Computed values

ScPO4 in I41/a by r²SCAN => volume 9.6 Å³/atom; vs measured: ScPO4 (I41/amd): volume 10.43 Å³/atom (diffraction)
Hg2BeBr2Cl2 in C2 by r2SCAN+rVV10 => volume 25.9 Å³/atom
Li3NbO4 in C2/m by r²SCAN => volume 9.3 Å³/atom; vs measured: Li3NbO4 (I23): volume 9.36 Å³/atom (diffraction)
ThV2O7 in Pmmn by r2SCAN+U => volume 17.6 Å³/atom; vs measured: ThV2O7 (Pna21): volume 14.23 Å³/atom (293 K, diffraction)
Be3TaN3 in P-6m2 by r²SCAN => volume 8.0 Å³/atom
RbCu2TaSe4 in Ama2 by r2SCAN+rVV10 => volume 26.1 Å³/atom; vs measured: volume 26.66 Å³/atom (diffraction)
CaGd2Mg2Si3O12 in I41/acd by r²SCAN => volume 11.2 Å³/atom
BaSrMg4Mn2Rh3Pd4 in Cm by r2SCAN+rVV10 => volume 20.0 Å³/atom
La2TaO5(OH) in P21 by HSE => volume 13.9 Å³/atom
GdAg12Cd11ZnGa11Te36 in Cm by r2SCAN+rVV10 => volume 31.9 Å³/atom
MnTi2N3 in Cm by r²SCAN => volume 10.1 Å³/atom
Ti15TeO32 in Pm by r2SCANh => volume 11.6 Å³/atom
Cu2ZnSnSe3S in P1 by r²SCAN => volume 22.2 Å³/atom
Ca23ZrW7PoO48 in P-1 by r²SCAN => volume 13.0 Å³/atom
Ti2V4C5 in P3112 by r²SCAN => volume 10.1 Å³/atom
CuNb8Si2S16F6 in R3m by vdW-DF3-opt2 => volume 19.5 Å³/atom
GeSi6C7 in R3 by r²SCAN => volume 10.6 Å³/atom
Sc3Ta3Os8Sn2 in Pm-3m by r2SCAN+rVV10 => volume 16.0 Å³/atom
CaReO4 in I41/a by r²SCAN => volume 13.1 Å³/atom
GaAl4S8 in F-43m by r2SCAN+rVV10 => volume 18.4 Å³/atom
fluorite-type MgH2 by r²SCAN => volume 8.8 Å³/atom; vs measured: MgH2 (P42/mnm): volume 10.27 Å³/atom (diffraction)
Ac2GaVO6 in I4/m by HSE => volume 12.4 Å³/atom
Ba26LuO26N in Fm-3m by r2SCAN0 => volume 20.7 Å³/atom
CaW3N6 in P63/mcm by r²SCAN => volume 13.3 Å³/atom